DFT results

formula; symmetry; system; method; remark; work function [eV]; experimental value
Mo3Al; Pm-3n; (210) surface, outer planes as cut: Al/Mo/AlMo4/Mo at depths of 0.0/0.6/1.1/1.7 Å; RPBE//rev-vdW-DF2; not checked against measurements; 4.20; -
AlCu; C2/m, No. 12; (001) surface, outer planes as cut: Cu/Cu/Al/AlCu at depths of 0.0/0.1/1.3/1.4 Å, axes: 12.1 × 4.1 × 6.9 Å; RPBE//rev-vdW-DF2; not checked against measurements; 4.54; -
W(110) under 3% of biaxial compression; -; -; RPBE; -; 4.82; -
Ru(0001) with Al in a quarter of its top layer; -; -; RPBE; the added element's arrangement is assumed; 4.67; -
IrSi; Pnma; (201) surface, outer planes as cut: Si/Si/Ir/IrSi at depths of 0.0/0.4/0.7/0.9 Å, axes: 5.6 × 3.3 × 6.3 Å; RPBE//rev-vdW-DF2; not checked against measurements; 4.62; IrSi (Pnma): work function 5.08 eV (photoemission in UHV)
CoSi (cobalt monosilicide); P213, No. 198; (301) surface, outer planes as cut: Si/Si/Co/Co at depths of 0.0/0.1/0.4/0.6 Å; optB88-vdW//rev-vdW-DF2; not checked against measurements; 4.77; CoSi (P213): work function 4.87 eV (polycrystal)
Ir (iridium); Fm-3m, No. 225; (331) surface, unreconstructed, vicinal to (111); DFT-PBEsol; not checked against measurements; 5.20; Ir (fcc, Fm-3m): work function 5.27 eV
Mo3Si (trimolybdenum silicide); Pm-3n, No. 223; (211) surface, outer planes as cut: Mo2/Mo2/Mo2Si2/Mo2 at depths of 0.0/1.0/1.5/2.0 Å; optB88-vdW//rev-vdW-DF2; not checked against measurements; 4.04; -
Pt2Si; I4/mmm; (110) surface, outer planes as cut: Si/Pt2/Si/Pt2 at depths of 0.0/1.4/2.8/4.2 Å, axes: 4.0 × 4.0 × 6.0 Å; rev-vdW-DF2; not checked against measurements; 4.59; Pt2Si (I4/mmm): work function 5.6 eV
PtSi; Pnma; (201) surface, outer planes as cut: Si/Pt/Pt/Si at depths of 0.0/0.1/1.1/1.2 Å, axes: 5.7 × 3.6 × 6.0 Å; rev-vdW-DF2; not checked against measurements; 5.30; PtSi (Pnma): work function 5.4 eV (approximate mid-value of reported values)
Rh2Si; Pnma, No. 62; (012) surface, outer planes as cut: Rh/Rh/Si/Si at depths of 0.0/0.1/0.3/0.5 Å, axes: 5.5 × 3.9 × 7.4 Å; optB88-vdW//rev-vdW-DF2; not checked against measurements; 4.91; -
VSi2; P6222; (10-11) surface, outer planes as cut: Si/Si2/Si/VSi at depths of 0.0/0.6/1.2/1.7 Å; RPBE//rev-vdW-DF2; not checked against measurements; 4.90; VSi2 (P6222): work function 3.2 eV (298 K)